Calculated properties

Formula  Space group  Case  Functional  Remark  Theoretical band gap [eV]  lab value
ordered CsPbBr1.5Cl1.5  R-3m  under biaxial strain of +2% in the (0001) plane  PBEsol+D3(BJ)  -  1.4  unstrained CsPbBr1.5Cl1.5 (alloy, Pnma): band gap 2.6 eV (diffuse reflectance)
silver bismuth selenide  I4_1/amd  -  WC  -  0.0  AgBiSe2 (P-3m1): band gap 0.6 eV (at an unstated temperature)
tetragonal SRO  I4/mcm  (110) plane strained biaxially by +1.5%, remaining dimensions unchanged  r2SCAN  -  0.0  unstrained SrRuO3 (phase not stated): band gap 0 eV (metallic, no gap)
Ge3SiO8  P2/m  +1.6% biaxial strain in the (010) plane  HSE06@PBE  -  3.8  -
ScGaO3  P6_3/mmc  -  GW (G0W0@PBE)  -  4.7  -
ordered In0.5Ga0.5N  P3m1  -  LDA  -  0.4  In0.5Ga0.5N (alloy, wurtzite, P63mc): band gap 1.75 eV (film, 295 K, optical absorption)
KMg2Ga  F-43m  -  PBE  -  0.0  -
SnHgSTe  R3m  -  LDA  doubtful: the gap is so narrow that the bands may be crossed or inverted  0.1  -